First-principles data

Formula  Space group  System  Theory  Remark  Result  observed
Al₅Ir₄Ta  P4/mmm  -  DFT (r2SCAN)  -  cell parameter a 2.955 Å; c-axis lattice parameter 16.07 Å  -
beta-cristobalite-type germanium dioxide(1 1 0) surface  I-42d  9.0 Å film  SCAN  -  calculated energy gap 2.8 eV  bulk GeO2 (rutile, P42/mnm): band gap = 4.68 eV
CuSbSe  Pmn21  (100) surface, 5.7 Å film  vdW-DF-cx  -  density of states within about 0.2 eV of the Fermi energy 0.223 states/eV per atom  -
Sc5PtAu4  P4/mmm  (110) surface, 7.1 Å film  hybrid DFT (HSE06)  -  calculated energy gap 0.0 eV  -
Sn₂Pt₃  Cmcm  -  hybrid DFT (HSE06)  -  density of states within about 0.4 eV of the Fermi energy 0.310 states/eV per atom  -
TlYSSe(11-20) surface  P6₃mc  4.0 Å film  hybrid DFT (HSE06)  -  calculated direct band gap 3.371 eV  -
ZrHf₅N₅  C2/m  neutral missing Hf atom (v(Hf)) (site 3 of 3), 33-atom cell  vdW-DF2  -  density of states within about 0.4 eV of the Fermi energy 0.360 states/eV per atom  -
Ba4PdAu  C2/c  -  DFT (PBEsol)  -  formation enthalpy -0.4 eV/atom  -
ZrTeS₄  C2/m  atomically thin sheet, 5 layers  DFT (LDA)  -  hole effective mass (harmonic mean over directions) 0.187 mₑ  -
ordered Cs₁.₅Rb₁.₅Bi  P3m1  -  DFT (PBEsol)  -  elastic constant C33 20.67 GPa; elastic constant C44 3.64 GPa; Poisson's ratio (Voigt–Reuss–Hill average) 0.287; longitudinal sound velocity vl (polycrystalline) 1.932 km/s; transverse wave speed cT in a polycrystalline solid 1.056 km/s; ΘD (elastic) 93.54 K  -
FeCaO₂Cl(1 0 0) surface  C2/m  14.1 Å film  DFT (r2SCAN)  not the ground state  mean nearest-neighbour (NN) spacing 2.133 Å; film thickness t from the outermost nuclear positions 13.73 Å; shortest interatomic distance d_min 1.732 Å  -
Sn₃AuSb₂  I4/mmm  -  HISS  -  density of states within about 0.4 eV of the Fermi energy 0.374 states/eV per atom  -
TiV6Mn2  C2/m  (100) surface, 13.2 Å film  hybrid DFT (HSE06)  -  work function Φ 3.9 eV  -
MgCa₅  P-62m  neutral missing Ca atom (v(Ca)) (next to 10 Ca and 2 Mg), 36-atom cell, Mg-rich  PET-OMat-S (machine-learned potential)  -  energy of formation 0.8 eV  -
NaSr4B3N6  Im-3m  -  DFT (r2SCAN)  -  volume per atom 15 Å³/atom  volume = 15.48 Å³/atom (diffraction)
CuAg₃F₈  R-3m  Zn-on-Cu substitution (Zn(Cu)), 1 in 4  PET-OMat-S (machine-learned potential)  -  substitutional energy -2.0 eV  -
U2RuGa8  P4/mmm  In substituting for Ga (site 2 of 3), 3.12% In  DFT (PBEsol)  not the ground state  density of states within about 0.4 eV of the Fermi energy 1.190 states/eV per atom; near-EF spin polarization 36.52 %; total spin magnetic moment of the cell 13.91 μ_B; largest atomic spin magnetic moment 1.492 μ_B  -
Zn₂Mg₂CsAs₃  P-4m2  neutral missing Cs atom (v(Cs)), 32-atom cell, from the pure elements  vdW-DF3-opt2  -  energy of formation 2.9 eV  -
USiS  P4/nmm  neutral missing Si atom (v(Si)), 24-atom cell  PBEsol+D4  -  density of states within about 0.4 eV of the Fermi energy 1.734 states/eV per atom; near-EF spin polarization 51.03 %; total spin magnetic moment of the cell 13.64 μ_B; largest atomic spin magnetic moment 1.440 μ_B  -
Cu₉Ca₂Sr  C2/m  -  DFT (r2SCAN)  -  formation enthalpy -0.1 eV/atom  -
PbCdS2  P1  Al substituting for Cd (site 3 of 3), 1 in 6  DFT (PBEsol)  -  cell parameter a 3.928 Å; unit cell dimension b 6.894 Å; c-axis lattice parameter 10.63 Å; average distance from the impurity site to the 6 nearest atoms 2.492 Å; volume change per atom -1.407 %  -
Y₈C₃NS₄  R-3m  neutral missing S atom (v(S)) (site 2 of 2), 32-atom cell, from the pure elements  DFT (r2SCAN)  -  energy of formation 5.1 eV  -
Al₇CuNiPt₃  Amm2  neutral missing Al atom (v(Al)) (site 2 of 5), 24-atom cell, from the pure elements  optB88-vdW  doubtful: it includes the strain energy of another functional's geometry  energy of formation 2.2 eV  -
Ba3Pd2Cu2  C2/m  (010) surface, 6.6 Å film  hybrid DFT (HSE06)  doubtful: it includes the strain energy of another functional's geometry  surface energy γ 0.7 J m⁻²  -
In₄ZnCdO₈  C2/m  neutral missing O atom (v(O)) (next to 3 In and 1 Zn), 28-atom cell  DFT (r2SCAN)  -  calculated largest Eg near the Fermi energy 0.622 eV; calculated HOMO-LUMO energy gap ΔEHL 0.622 eV  -
Cs2AuCdO  P21/m  (010) surface, 4.9 Å film  hybrid DFT (HSE06)  -  calculated energy gap 1.5 eV  -
Al₃V₂  C2/m  -  MS-B86bl  -  density of states within about 0.4 eV of the Fermi energy 0.433 states/eV per atom  -
HgNaCsF₆  P312  -  DFT (PBEsol)  -  cell parameter a 5.902 Å; c-axis lattice parameter 6.229 Å; crystallographic density Dx 4.157 g/cc; mean nearest-neighbour (NN) spacing 2.203 Å; shortest interatomic distance d_min 2.081 Å  -
AuTeH  P-1  -  rVV10  -  density of states within about 0.4 eV of the Fermi energy 0.135 states/eV per atom  -
Al₄In₃AsSb₆  R3m  neutral Sb interstitial (Sbᵢ), 42-atom cell, from the pure elements  SevenNet-l3i5+D3(BJ) (machine-learned potential)  -  energy of formation 1.8 eV  -
In4Al3PAs6  R3m  Ti substituting for In (site 1 of 4), 1 in 12  rMS-RPBEl  -  total spin magnetic moment of the cell 1 μ_B; largest atomic spin magnetic moment 0.835 μ_B  -
Ti₃SiO₈  Cm  vanadium-on-Ti substitution (5-fold site), 1 in 9  DFT (PBEsol)  -  substitutional energy 2.2 eV  -